Computed values

compound & symmetry & case & theory & remark & result & experiment \\
\hline
H-type lanthanum disilicate & P-1 & -1.6% strain applied along the [010] axis & DFT (r2SCAN) & without LO-TO splitting & highest-frequency Γ mode without LO–TO splitting 1035 1/cm & - \\
orthorhombic magnesium silicide & Pnma & -0.8% strain applied along the [001] axis & BEEF-vdW & - & volume 20 Å³/atom & unstrained Mg2Si (Fm-3m): volume = 21.22 Å³/atom (diffraction) \\
tetragonal Nb$_3$Fe$_2$Cu & P4/mmm & - & DFT-LDA & - & magnetic moment per atom 0.3 μB/atom & - \\
tetragonal Sc$_2$Zn & I4/mmm & - & AM05 & doubtful: it includes the strain energy of another functional's geometry & E$_{form}$ -0.2 eV/atom & - \\
C20H17N3O3 & P1 & at 1 GPa & HSE06+D3(BJ) & - & calculated direct band gap 4.095 eV & - \\
tetragonal TaHf$_6$ & I4/mmm & - & r²SCAN+SOC & - & volume 22 Å³/atom & - \\
monoclinic Y$_2$ZnPtO$_6$ & C2/m & - & DFT (PBEsol) & doubtful & effective mass of electrons 1.59 m_e & - \\
monoclinic Ti$_3$TaNb$_2$GeSi$_2$ & Cm & - & hybrid DFT (HSE06) & doubtful: it includes the strain energy of another functional's geometry & E$_{form}$ -0.7 eV/atom & - \\